Task: estimate the r2SCAN+D3(BJ) result for S3 Se5 W4 (P3m1) (+0.75% strain applied along the [0001] axis).
Answer: V/N 19.7 A^3/atom

Q: What does DFT (PBE) give for Al1 Bi3 O6 (R3)?
A: The V/N is 14.6 A^3/atom.

Q: What does DFT (PBE) give for rock-salt YSe (Fm-3m) (at p = 1 GPa)?
A: The V/N is 23.7 A^3/atom.
As measured, YSe (Fm-3m) at ambient pressure has a volume of 23.19 Å³/atom (diffraction).

Task: estimate the MACE-MPA-0 (machine-learned potential) result for Ge1 S8 Si2 Sn1 (P3).
Answer: V/N 33.3 A^3/atom

Task: estimate the PET-OMat-S (machine-learned potential) result for Co1 Mn1 Pt2 (P3m1) (remark: not the ground state).
Answer: V/N 14.2 A^3/atom

Task: estimate the DFT (LDA) result for Al5 B1 N5 P1 (P3m1) (+0.8% strain applied along the [0001] axis).
Answer: V/N 10.6 A^3/atom

Task: estimate the MS2 result for N2 Si1 Zn1 (R3m) (at p = 10 GPa).
Answer: V/N 9.9 A^3/atom

Q: What does PW91 give for simple cubic Ge (Pm-3m)?
A: The V/N is 20.6 A^3/atom.
In experiments on Ge (Fd-3m), the volume is 22.64 Å³/atom (298 K, diffraction).

Q: What does r2SCAN+rVV10 give for Pb2 S1 Se2 Sn2 Te1 (P4/mmm)?
A: The V/N is 28.6 A^3/atom.

Task: estimate the DFT (PBEsol) result for alpha′-CoFe (ε_biax = +2% in the (001) plane).
Answer: V/N 11.3 A^3/atom
Experimentally, unstrained CoFe (Pm-3m) has a volume of 11.66 Å³/atom (diffraction).

Task: estimate the DFT (PBEsol) result for Al1 Ga1 In1 S6 Sc1 (R3).
Answer: V/N 19.4 A^3/atom

Task: estimate the SevenNet-0 (machine-learned potential) result for Cd1 Ga5 P4 (R3m).
Answer: V/N 22.2 A^3/atom

Task: estimate the PET-OMat-S (machine-learned potential) result for InGaN2 (P3m1) (at 6 GPa).
Answer: V/N 13.4 A^3/atom

Task: estimate the MACE-MPA-0 (machine-learned potential) result for Rh5 Sc1 (P6/mmm).
Answer: V/N 16.6 A^3/atom

Q: What does SevenNet-0 (machine-learned potential) give for O2 V1 (I4/m) (at p = 5 GPa) (remark: doubtful: it relaxed to a cell whose proportions differ from the given one's by over 8%)?
A: The V/N is 12.0 A^3/atom.
In experiments on O2 V1 (P21/c) at ambient pressure, the volume is 9.84 Å³/atom (diffraction).

Task: estimate the DFT (PBE) result for Cd1 Li2 Si1 Te4 (I-4).
Answer: V/N 31.7 A^3/atom

Q: What does Stillinger-Weber (force field) give for Hg3 S2 Se1 (Cc)?
A: The V/N is 26.1 A^3/atom.

Task: estimate the PET-MAD-S 1.6+D3(BJ) (machine-learned potential) result for chalcopyrite CuInS2 (I-42d).
Answer: V/N 20.9 A^3/atom
As measured, CuInS2 (I-42d) has a volume of 21.22 Å³/atom (diffraction).

Task: estimate the PET-OMAD-S (machine-learned potential) result for C6 Ta2 Ti2 V1 Zr1 (P3m1) (ε_biax = -1% in the (0001) plane).
Answer: V/N 10.4 A^3/atom

Q: What does SevenNet-0 (machine-learned potential) give for Au2 Hg1 Si1 Te4 (I-42m)?
A: The V/N is 32.0 A^3/atom.

Q: What does PBE+D4 give for La1 Mg7 (P4/mmm) (ε_biax = +2% in the (001) plane)?
A: The V/N is 25.6 A^3/atom.

Q: What does DFT (PBEsol) give for C1 Ga1 Y3 (Pm-3m)?
A: The V/N is 22.2 A^3/atom.

Q: What does DFT (PBEsol) give for S3 Se1 Te1 Zn5 (Imm2) (ε_biax = -0.5% in the (001) plane)?
A: The V/N is 21.4 A^3/atom.

Task: estimate the MACE-MPA-0 (machine-learned potential) result for Al2 C2 Ti3 V1 (P3m1) (ε_biax = -1% in the (0001) plane).
Answer: V/N 13.1 A^3/atom

Q: What does PET-MAD-S 1.6 (machine-learned potential) give for Mo1 Re1 S2 Te2 (Imm2) (ε_biax = -1% in the (010) plane)?
A: The V/N is 21.6 A^3/atom.

Q: What does DFT (r2SCAN) give for Y2CuGa8 (P4/mmm) (+1% uniaxial strain along [100])?
A: The V/N is 18.4 A^3/atom.

Q: What does DFT (PBEsol) give for Co2 Ni1 Pt1 (Cmmm)?
A: The V/N is 11.8 A^3/atom.

Q: What does DFT (PBEsol) give for HgS (P63mc) (+2% uniaxial strain along [11-20])?
A: The V/N is 25.6 A^3/atom.
Experiment gives unstrained HgS (F-43m) a volume of 25.05 Å³/atom (diffraction).

Q: What does DFT (PBEsol) give for NaCl-type SnSb?
A: The V/N is 28.2 A^3/atom.
When it is measured, the volume is 28.79 Å³/atom (diffraction).

Task: estimate the rSCAN result for wurtzite ZnSe.
Answer: V/N 22.8 A^3/atom
As measured, it has a volume of 22.39 Å³/atom (diffraction).

Q: What does DFT (PBEsol) give for C1 Hf2 N4 Nb3 (Cm)?
A: The V/N is 11.0 A^3/atom.

Q: What does optB86b-vdW give for δ2-MoN?
A: The V/N is 9.9 A^3/atom.
In the lab, MoN (P63mc) shows a volume of 10.01 Å³/atom (diffraction).